Calculated properties

- rock salt TiC: BLYP atomic volume 10.5 A^3/atom; vs expt.: volume = 10.13 Å³/atom (diffraction)
- chalcopyrite CdSnAs2: revPBE atomic volume 30.2 A^3/atom
- Ba2NiWO6 in Fm-3m: r²SCAN+U atomic volume 13.2 A^3/atom; vs expt.: volume = 13.12 Å³/atom (diffraction)
- Tl2TeBr6 in P4/mnc: optB88-vdW atomic volume 33.3 A^3/atom; vs expt.: volume = 33.10 Å³/atom (diffraction)
- LiYF4 in I41/a: rVV10 atomic volume 12.2 A^3/atom; vs expt.: volume = 11.93 Å³/atom (diffraction)
- ZrB12 in No. 225: GGA-PBEsol atomic volume 7.7 A^3/atom; vs expt.: volume = 7.82 Å³/atom (293 K, diffraction)
- Pd2ZrGa in No. 225: SCAN atomic volume 16.3 A^3/atom
- Zn2Mo3O8 in No. 186: r²SCAN+U atomic volume 11.0 A^3/atom; vs expt.: volume = 11.03 Å³/atom (293 K, diffraction)
- LiCrGe2O6 in P21/c: revPBE atomic volume 11.6 A^3/atom; vs expt.: volume = 10.79 Å³/atom (295 K, diffraction)
- BaMnF4 in No. 36: r²SCAN+U atomic volume 15.9 A^3/atom; vs expt.: volume = 16.13 Å³/atom (296 K, diffraction)
- C11b Hf2Cu: r2SCAN meta-GGA atomic volume 18.5 A^3/atom; vs expt.: volume = 18.64 Å³/atom (diffraction)
- LaRu4Sb12 in Im-3: r²SCANh atomic volume 23.7 A^3/atom
- zinc-blende InAs in F-43m: PET-MAD (a learned potential that was trained on r²SCAN), at its own relaxed structure and not DFT's atomic volume 28.4 A^3/atom; vs expt.: volume = 27.79 Å³/atom (diffraction)
- FeAl2O4 in No. 227: HSEsol atomic volume 9.4 A^3/atom; vs expt.: volume = 9.69 Å³/atom (diffraction)
- full-Heusler Ru2TiSi: RPBE atomic volume 13.7 A^3/atom
- Fe4O5 in Cmcm: r²SCAN+U, at 300 K with vibrations atomic volume 10.2 A^3/atom; vs expt.: volume = 9.94 Å³/atom (diffraction)
- chalcopyrite LiGaTe2 in No. 122: r²SCANh atomic volume 29.9 A^3/atom
- OsO4 in No. 15: rVV10 atomic volume 15.4 A^3/atom; vs expt.: OsO4 (C2): volume = 16.43 Å³/atom (diffraction)
- antiferroelectric KCN: PET-OMat (a learned potential that was trained on PBE), at its own relaxed structure and not DFT's atomic volume 23.6 A^3/atom
- YbAl2 in No. 227: HSE06+D3 atomic volume 19.8 A^3/atom
- L12 CrPt3: BEEF-vdW atomic volume 15.5 A^3/atom; vs expt.: volume = 14.52 Å³/atom (diffraction)
- Co3S4 in No. 227: MACE-MPA-0 (a learned potential that was trained on PBE), at its own relaxed structure and not DFT's atomic volume 14.3 A^3/atom; vs expt.: volume = 14.91 Å³/atom (diffraction)
- monoclinic CrS: BEEF-vdW atomic volume 16.2 A^3/atom; vs expt.: CrS (P63/mmc): volume = 14.81 Å³/atom (diffraction)
- NdN in No. 225: r2SCAN meta-GGA atomic volume 17.1 A^3/atom; vs expt.: volume = 17.08 Å³/atom (diffraction)